Simulation summary

HSE06 hybrid DFT run on BaRh2Si9 [C2/c], In on Si's site, site 8f at 0.0 0.34 0.52 finished: trap level E_t − E_v (−1/0) = 0.00 eV, trap depth E_c − E_t (−1/0) = 0.34 eV
HSE06 hybrid DFT run on zinc-blende GaP [#216], Mg–Zn defect pair (Mg_Ga–Zn_Ga) finished: association energy (positive if bound) for Fermi energy at the valence band edge = 0.04 eV, association energy (positive if bound) for Fermi energy at mid-gap = -0.35 eV, association energy (positive if bound) for Fermi energy at the conduction band edge = -0.35 eV, association energy (positive if bound) for neutral pair from neutral constituents = 0.04 eV
DD-RSH-CAM run on Cu6TaNbSe8 [#216], Ni dopant on a Nb site finished: trap level E_t − E_v (−1/0) = 0.88 eV, trap depth E_c − E_t (−1/0) = 1.86 eV, trap level E_t − E_v (−2/−1) = 1.93 eV, trap depth E_c − E_t (−2/−1) = 0.80 eV, trap level E_t − E_v (−3/−2) = 2.67 eV, trap depth E_c − E_t (−3/−2) = 0.06 eV
r2SCAN meta-GGA run on orthorhombic CsReO4, (011) facet, terminated by half a plane of O, with Re, half a plane of O and O beneath finished: outward displacement of the outermost O atoms relative to the slab centre = -0.16 angstrom
r2SCAN meta-GGA run on LaCoC2 [#9], (110) facet, terminated by half a plane of La, with Co beneath and, on the other side, terminated by half a plane of La, with La and C beneath finished: mean E_surf = 1.74 J/m^2, mean tensile surface stress averaged over in-plane directions = 1.2 N/m
HSE06 hybrid DFT run on InSbSe [Pm], Se vacancy, site 1b at 0.08 0.5 0.81 finished: trap level E_t − E_v (−1/0) = 1.26 eV, trap depth E_c − E_t (−1/0) = 0.10 eV
r2SCAN meta-GGA run on CaSrO (Ca content 36.9%) [#225], random alloy finished: average Ca–O nearest-neighbor distance = 2.47 angstrom, average Sr–O nearest-neighbor distance = 2.55 angstrom
DD-RSH-CAM run on ordered Cd0.25Zn0.75S [#215], Li dopant on a Cd site finished: trap level E_t − E_v (−1/+1) = 0.74 eV, trap depth E_c − E_t (−1/+1) = 2.86 eV
r2SCAN with HSE06 band edges run on ZrSi2O6 [#15], Si self-interstitial finished: zero-phonon line for hole capture in charge state +1 = 4.32 eV, reorganisation energy λ for hole capture by a centre of charge +1 = 1.68 eV, avg. phonon energy (h⁺ capture at q = +1) = 52 meV, lower bound on the Huang–Rhys factor S for hole capture in charge state +1 = 32.5, classical NMP hole-capture barrier (initial charge state +1) = 1.04 eV, peak photon energy emitted if hole capture by the +1 charge state is radiative = 2.64 eV
r2SCAN meta-GGA run on Y2Co7 [#166], (0001) facet, terminated by half a plane of Co, with Y beneath finished: directionally averaged tensile surface stress = 4.2 N/m
r2SCAN meta-GGA run on chalcopyrite AgAlS2 [I-42d] finished: V/N = 21.2 Å3/atom; vs observed: volume 20.80 Å³/atom (diffraction)
r2SCAN+rVV10 run on ZrHSCl [#160] finished: ΔE_f = -1.58 eV/atom
DD-RSH-CAM run on Na3AsS3 [#198], missing S atom finished: trap level E_t − E_v (+1/+2) = 0.84 eV, trap depth E_c − E_t (+1/+2) = 3.50 eV, trap level E_t − E_v (0/+1) = 2.37 eV, trap depth E_c − E_t (0/+1) = 1.98 eV
r2SCAN meta-GGA run on chalcopyrite CuInS2 finished: V/N = 21.2 Å3/atom; vs observed: volume 21.22 Å³/atom (diffraction)
HSE06 hybrid DFT run on johannsenite (CaMnSi2O6), (11-1) facet, CaO-terminated, with Si beneath, from the bulk band edges finished: electron affinity χ = 0.72 eV
r2SCAN+rVV10 with HSE06 band edges run on AgCuInGaTe4 [#82], Mg dopant on an In site, under the most favorable growth conditions for the defect finished: defect formation energy ΔH_D,q (q = 0, E_F = E_V) = 0.60 eV, defect formation energy ΔH_D,q (q = -1, E_F = E_V) = 0.62 eV
r2SCAN with HSE06 band edges run on CaZrV2O8 [#119], La dopant on a Ca site (remark: further charges may be stable) finished: trap level E_t − E_v (0/+1) = 3.52 eV, trap depth E_c − E_t (0/+1) = 0.46 eV
r2SCAN+rVV10 with HSE06 band edges run on AgCuAl2Te4 [#82], missing Cu atom, under the most favorable growth conditions for the defect finished: defect formation energy ΔH_D,q (q = 0, E_F = E_V) = 0.50 eV, defect formation energy ΔH_D,q (q = -1, E_F = E_V) = 0.57 eV
DD-RSH-CAM run on normal spinel MgAl2O4, Mg-on-Al antisite (remark: further charges may be stable) finished: trap level E_t − E_v (0/+1) = 1.92 eV, trap depth E_c − E_t (0/+1) = 7.38 eV, trap level E_t − E_v (−1/0) = 2.41 eV, trap depth E_c − E_t (−1/0) = 6.89 eV
r2SCAN+U run on TbCrTeO6 [#163], (0001) facet, terminated by half a plane of Tb, with 3 O beneath finished: surface energy σ = 1.52 J/m^2
r2SCAN meta-GGA run on B2 NiGa, (111) facet, terminated by half a plane of Ga, with Ni beneath finished: directionally averaged tensile surface stress = 1.9 N/m
HSE06 hybrid DFT run on ordered Hf0.5Zr0.5O2 [#7], La–Y defect pair (La_Zr–Y_Hf), ordered mixed crystal (remark: the host may rearrange around La_Zr–Y_Hf(+2)) finished: spin magnetic moment in the +2 charge state = 2 μ_B
r2SCAN with HSE06 band edges run on Ba2InTaO6 [Fm-3m], F on O's site (remark: further charges may be stable) finished: zero-phonon line for hole capture in charge state 0 = 4.82 eV, reorganisation energy λ for hole capture by a centre of charge 0 = 1.04 eV, avg. phonon energy (h⁺ capture at q = 0) = 81 meV, lower bound on the Huang–Rhys factor S for hole capture in charge state 0 = 12.8, classical NMP hole-capture barrier (initial charge state 0) = 3.42 eV, peak photon energy emitted if hole capture by the 0 charge state is radiative = 3.78 eV
r2SCAN+rVV10 run on ThPoO [#129] finished: layer thickness between outermost atomic planes = 6.11 angstrom, monolayer strain on release from the crystal = -0.3 %, interlayer distance in the bulk crystal = 9.03 angstrom, shortest interatomic distance between layers = 4.14 angstrom